| crystal | symmetry | system | theory | enthalpy of formation [eV per atom] | lab value |
|---|---|---|---|---|---|
| K2NiF4-type Sr2TiO4 | - | - | r2SCANh | -3.36 | formation enthalpy = -2288 kJ/mol (298 K, Kubaschewski's thermochemical tables) |
| CsSbS2 | P2_1/c | - | r2SCAN+rVV10, corrected for spin-orbit coupling | -0.89 | - |
| Li3Al2 | R-3m | - | r2SCAN+D4 | -0.18 | - |
| rhodochrosite (MnCO3) | R-3c | - | DFT-PBE | -1.42 | formation enthalpy = -894.1 kJ/mol (298 K) |
| antifluorite Mg2Ge | Fm-3m | - | PET-OMATPES (a learned potential that was trained on r2SCAN), at its own relaxed structure and not DFT's | -0.35 | formation enthalpy = -114 kJ/mol |
| Nd3Ga3Ge2O10S3 | P-62c | - | optB88-vdW | -2.30 | - |
| NdB4 (neodymium boride) | P4/mbm | structure relaxed at the r²SCAN level | RPA | -0.60 | formation enthalpy = -266 kJ/mol (give or take 0.016, at 298 K) |
| rock-salt NaBr | Fm-3m | - | DFT-HSE06 | -1.71 | formation enthalpy = -361 kJ/mol (compiled standard enthalpy) |
| alpha-CoI2 | P-3m1 | - | optB88-vdW | -0.04 | formation enthalpy = -88.7 kJ/mol (298 K) |
| TlInP2Se6 | P-1 | - | HSEsol | -0.35 | - |
| Cs2Hg3I8 | Cm | - | r2SCAN+D3 | -0.81 | - |
| Nd3Te4 (neodymium telluride) | I-43d | - | revPBE | -1.41 | - |